Simulation summary

We ran r²SCAN on In6NPAs4 (Pm) and found that its lattice parameter along the a axis is 5.817 Å, its unit-cell edge length b is 4.158 Å and its cell parameter along the c axis is 12.63 Å.
We ran r²SCAN on ZrCuNaS$_3$ (Cmcm) and found that its lattice parameter along the a axis is 3.705 Å, its unit-cell edge length b is 12.96 Å and its cell parameter along the c axis is 9.787 Å. In the lab, it shows a = 3.688, b = 12.838, c = 9.726 Å (single crystal, single-crystal X-ray diffraction, on the paper's own axes).
When Ba3W2O9 (R-3m) is calculated with r²SCAN, the lattice parameter along the a axis is 5.742 Å and the cell parameter along the c axis is 20.90 Å.
We ran GGA-PBEsol on Fe substituting for Co in RbCoF3 (P4/mmm) (1 in 6) and found that its lattice parameter along the a axis is 4.070 Å, its cell parameter along the c axis is 4.127 Å, its avg. dopant–NN distance (6 neighbors) is 2.017 Å and its ΔV$_{atom}$/V$_{atom}$ is 0.716 %.
We ran GGA-PBEsol on a Rh substitutional on Ta in rhombohedral double perovskite TaBiBa$_2$O$_6$ (1 in every 4 substituted) and found that its lattice parameter along the a axis is 6.039 Å, its cell parameter along the c axis is 14.55 Å, its avg. dopant–NN distance (6 neighbors) is 1.987 Å and its ΔV$_{atom}$/V$_{atom}$ is -1.366 %.
When a Sn substitutional on Cr in Cr$_4$ZnMnS$_8$ (I$\bar{4}$m2) (1 in every 8 substituted) is calculated with r²SCAN, the lattice parameter along the a axis is 7.164 Å, the cell parameter along the c axis is 10.12 Å, the avg. dopant–NN distance (6 neighbors) is 2.607 Å and the ΔV$_{atom}$/V$_{atom}$ is 2.514 %.
When a Pb substitutional on In in InPdHf (P31m) (1 in every 9 substituted) is calculated with r²SCAN, the lattice parameter along the a axis is 7.586 Å, the cell parameter along the c axis is 3.450 Å, the avg. dopant–NN distance (4 neighbors) is 2.784 Å and the ΔV$_{atom}$/V$_{atom}$ is 0.296 %.
We ran r²SCAN on a Ni substitutional on Co in WCoP$_2$ (P6$_3$/mmc) (1 in every 8 substituted) and found that its lattice parameter along the a axis is 3.294 Å, its cell parameter along the c axis is 11.16 Å, its avg. dopant–NN distance (6 neighbors) is 2.282 Å and its ΔV$_{atom}$/V$_{atom}$ is 0.294 %.
We ran r²SCAN on Ni$_5$Fe$_4$ (I4/mmm) and found that its lattice parameter along the a axis is 7.622 Å, its cell parameter along the c axis is 3.462 Å, its theoretical density is 8.532 g/cc, its mean nearest-neighbour distance is 2.464 Å and its closest atom–atom distance is 2.462 Å.
When a Cu substitutional on Au (5-fold site) in Ga$_4$Au$_3$IrLa$_2$ (C222) (1 in every 9 substituted) is calculated with GGA-PBEsol, the lattice parameter along the a axis is 6.128 Å, the unit-cell edge length b is 6.098 Å, the cell parameter along the c axis is 10.46 Å, the avg. dopant–NN distance (5 neighbors) is 2.438 Å and the ΔV$_{atom}$/V$_{atom}$ is -1.280 %.
When Ni$_6$RhFe (P4/mmm) is calculated with r²SCAN, the lattice parameter along the a axis is 5.044 Å and the cell parameter along the c axis is 3.526 Å.
We ran HSE06 on YInAlN3 (P21) and found that its lattice parameter along the a axis is 6.046 Å, its unit-cell edge length b is 5.333 Å and its cell parameter along the c axis is 6.053 Å.
We ran r²SCAN on Zn$_4$Sc$_3$La (P4/mmm) and found that its lattice parameter along the a axis is 4.869 Å and its cell parameter along the c axis is 6.932 Å.
We ran r²SCAN on Ga$_5$AlAg$_2$Ca$_2$ (Amm2) (remark: doubtful: the k-mesh, or the interpolation on it, may be too coarse) and found that its lattice parameter along the a axis is 5.854 Å, its unit-cell edge length b is 5.855 Å and its cell parameter along the c axis is 11.70 Å.
When Sn substituting for Ge in GeSi11 (C222) (1 in 4) is calculated with r²SCAN, the lattice parameter along the a axis is 5.478 Å, the unit-cell edge length b is 16.43 Å, the cell parameter along the c axis is 5.479 Å, the avg. dopant–NN distance (4 neighbors) is 2.540 Å and the ΔV$_{atom}$/V$_{atom}$ is 0.994 %.
When a Ta substitutional on Hf in HfY$_2$CaAs$_4$ (P2/m) (1 in every 4 substituted) is calculated with r²SCAN, the lattice parameter along the a axis is 6.946 Å, the unit-cell edge length b is 4.031 Å, the cell parameter along the c axis is 7.040 Å, the avg. dopant–NN distance (6 neighbors) is 2.711 Å and the ΔV$_{atom}$/V$_{atom}$ is -0.959 %.
We ran r²SCAN on a Ti substitutional on Ta in Ga$_3$IrTa$_2$ (P6$_3$/mmc) (1 in every 12 substituted) and found that its lattice parameter along the a axis is 5.102 Å, its cell parameter along the c axis is 8.070 Å, its avg. dopant–NN distance (16 neighbors) is 2.990 Å and its ΔV$_{atom}$/V$_{atom}$ is -0.049 %.
We ran r2SCAN+D3(BJ) on PdSeS (P3m1) and found that its lattice parameter along the a axis is 3.653 Å, its cell parameter along the c axis is 4.773 Å, its theoretical density is 6.546 g/cc, its mean nearest-neighbour distance is 2.448 Å and its avg. interlayer spacing is 4.773 Å.
When Pt$_2$S$_3$Se (P3m1) is calculated with r2SCAN+D3(BJ), the lattice parameter along the a axis is 3.593 Å and the cell parameter along the c axis is 20.55 Å.
We ran HSE06 on Ti substituting for Sr in SrHfO3 (Pnma) (1 in 8) and found that its lattice parameter along the a axis is 5.750 Å, its unit-cell edge length b is 8.161 Å, its cell parameter along the c axis is 5.726 Å, its avg. dopant–NN distance (8 neighbors) is 2.649 Å and its ΔV$_{atom}$/V$_{atom}$ is -1.577 %.
When AgIr$_2$Mg$_6$ (P$\bar{3}$m1) is calculated with r²SCAN, the lattice parameter along the a axis is 4.558 Å and the cell parameter along the c axis is 8.488 Å.
We ran r²SCAN on As substituting for P (4-fold site) in MgP4 (P-1) (1 in 24) and found that its lattice parameter along the a axis is 5.117 Å, its unit-cell edge length b is 5.186 Å, its cell parameter along the c axis is 7.580 Å, its avg. dopant–NN distance (2 neighbors) is 2.295 Å and its ΔV$_{atom}$/V$_{atom}$ is 0.736 %.
We ran r²SCAN on V substituting for W (site 2 of 2) in Ta2W3C5 (Cm) (1 in 9) and found that its lattice parameter along the a axis is 5.126 Å, its unit-cell edge length b is 14.79 Å, its cell parameter along the c axis is 2.838 Å, its avg. dopant–NN distance (6 neighbors) is 2.197 Å and its ΔV$_{atom}$/V$_{atom}$ is -0.596 %.
We ran HSE06 on Te substituting for Si in Mg2SiO4 (Cmc21) (1 in 10) and found that its lattice parameter along the a axis is 2.824 Å, its unit-cell edge length b is 9.489 Å, its cell parameter along the c axis is 9.396 Å, its avg. dopant–NN distance (6 neighbors) is 2.125 Å and its ΔV$_{atom}$/V$_{atom}$ is 4.041 %.